## cubic strontium fluoride, (001) biaxial strain, ε = +0.5%
PBE+D3(BJ) results
volume: 16.6 Å³/atom
expt.: unstrained SrF2 (Fm-3m): volume = 16.26 Å³/atom (diffraction)